Simulation summary

compound  symmetry  system  theory  remark  result  experiment
Ga3In2YSc3N9  P31m  -3% uniaxial strain along [1-100]  PBEsol  -  conduction-band effective mass 0.53 m_0  -
ordered Sc0.75Al0.25N  Cmmm  +1.6% biaxial strain in the (001) plane  RPBE  -  strain-induced change in total energy 7.843 meV/atom; ⟨σ∥⟩ (tension positive) 6.875 GPa  -
B3As2Sb  P3m1  -0.8% uniaxial strain along [0001]  PBEsol  -  static dielectric constant ε0 10.8  -
K2ClBr  P4/mmm  -  SevenNet-0+D3(BJ) (machine-learned potential)  -  cell volume per atom 33.1 Å³ per atom  -
ordered Na0.5Li0.5S  P6_3/mmc  +1.6% uniaxial strain along [1-100], other dimensions held  GW (G0W0@PBEsol)  -  computed lowest direct band-gap energy E_dir 2.415 eV  -
B20 RuSi  -  -0.75% biaxial strain in the (001) plane  CHGNet 0.3.0 (machine-learned potential)  without LO-TO splitting  top zone-centre optical mode 250 cm⁻¹  -
AuSbSe2  R3m  -  MACE-MPA-0 (machine-learned potential)  without LO-TO splitting  top zone-centre optical mode 179 cm⁻¹  -
MnS2  Pnnm  -  r2SCAN  not the ground state; doubtful: it includes the strain energy of another functional's geometry  total energy with respect to the pyrite-type structure -46.14 meV/atom  -
TaOS  Cmmm  at 6 GPa  PBE  -  lattice parameter along the a axis 6.709 Å; unit-cell edge length b 8.494 Å; lattice parameter c 3.181 Å; volumetric mass density 8.391 g/cm^3; ⟨dNN⟩ 2.172 Å; shortest Ta–neighbor distance in the first coordination shell 2.041 Å  -
GaInO3  Cm  -  HSE06@PBE  -  computed lowest direct band-gap energy E_dir 3.116 eV  GaInO3 (β-Ga2O3 type, C2/m): band gap 3.3 eV (approximate)
MoNbTaP3  Amm2  -1% uniaxial strain along [100]  r2SCAN  -  lattice parameter along the a axis 6.465 Å; unit-cell edge length b 3.305 Å; lattice parameter c 17.23 Å; volumetric mass density 8.346 g/cm^3; ⟨dNN⟩ 2.487 Å; shortest Nb–neighbor distance in the first coordination shell 2.514 Å  -
BN  P-6m2  -  LDA  -  cell volume per atom 8.5 Å³ per atom  BN (F-43m): volume 5.91 Å³/atom (diffraction)
NaCoP2O7  C2  -  PBE+U  -  lattice parameter along the a axis 6.605 Å; unit-cell edge length b 8.369 Å; lattice parameter c 4.536 Å; interaxial angle β in the conventional cell 99.40 °  -
Ni5FeO8  R-3m  -  PBE+U  -  net magnetic moment μ 0.29 μ_B/atom  -
NbTi2HfSi4  Pmmm  +2.4% biaxial strain in the (001) plane  MACE-MPA-0 (machine-learned potential)  -  cell volume per atom 16.1 Å³ per atom  -
Co3Li4OF8  Cm  +2% biaxial strain in the (100) plane  r2SCAN  -  net magnetic moment μ 0.56 μ_B/atom  -
Ni2CoSi6  P-3m1  -4.5% biaxial strain in the (0001) plane  PET-OMat-S (machine-learned potential)  -  cell volume per atom 12.5 Å³ per atom  -
NbTiSi4  F222  -1.5% uniaxial strain along [001]  SevenNet-l3i5 (machine-learned potential)  -  cell volume per atom 14.4 Å³ per atom  -
MoReSe4  P-3m1  -  PBE+D3(BJ)  -  volumetric mass density 8.531 g/cm^3; ⟨dNN⟩ 2.521 Å; lattice parameter along the a axis 3.265 Å; lattice parameter c 25.22 Å; average distance from the Se site to its 3 nearest neighbors 2.524 Å  -
BaSrRu2O6  Fm-3m  -  SevenNet-l3i5 (machine-learned potential)  -  cell volume per atom 13.1 Å³ per atom  -
YScNi2Ga10  Pmmm  -  LDA  -  lattice parameter along the a axis 4.109 Å; unit-cell edge length b 6.555 Å; lattice parameter c 8.220 Å; volumetric mass density 7.114 g/cm^3; ⟨dNN⟩ 2.532 Å; shortest Sc–neighbor distance in the first coordination shell 2.835 Å  -
ordered GeS0.5Se0.5  P2_1/c  -  r2SCAN+rVV10  -  computed Eg 1.13 eV  GeS0.5Se0.5 (alloy, Pnma): band gap 1.38 eV (polarised absorption and photoreflectance)
AlZnScO4  R3m  -0.75% biaxial strain in the (0001) plane  PBE  -  computed Eg 3.56 eV  -
ZrHf3CN3  Pm  +1.6% uniaxial strain along [100]  PBEsol  -  cell volume per atom 11.8 Å³ per atom  -
PbSnSi6  R3m  -  PBEsol  -  lowest ω_opt(Γ) (< 0 if imaginary) 45.15 cm⁻¹  -
cubic TaC  -  +1.5% uniaxial strain along [001]  revPBE  -  D(E) averaged from about 0.2 eV below to about 0.2 eV above EF 0.329 states/eV per atom; average electron speed at the Fermi level 9.237 10⁵ m/s; strain-induced change in total energy 5.521 meV/atom; uniaxial stress (+ tensile, − compressive) 9.650 GPa  -
zircon (ZrSiO4)  -  +0.75% biaxial strain in the (001) plane  PBEsol  doubtful  conduction-band effective mass 3.25 m_0  -
Mn3Co3Ni2N2  P-4m2  -  PET-OMat-S (machine-learned potential)  -  cell volume per atom 10.4 Å³ per atom  -
Al3In4ScN8  Pm  on the lattice of ScGa4Al3N8  LDA  -  conduction-band effective mass 0.27 m_0  -
L12 Fe3Pt  Pm-3m  -  PBE  without LO-TO splitting  top zone-centre optical mode 270 cm⁻¹  -
ZnSnO2  P2_1/m  -  PBE+D3(BJ)  -  mh* (harmonic average over directions) 1.385 m_0  -
MoSnSe4  P2/m  -  rev-vdW-DF2  -  cell volume per atom 23.5 Å³ per atom  -